Ba3Al2(HPO3)6 (R-3): theory against experiment

### Volume
| source | value | notes |
|---|---|---|
| r2SCAN | 12.54 Å³/atom | calculated |
| lab | 12.55 Å³/atom | 293 K, diffraction |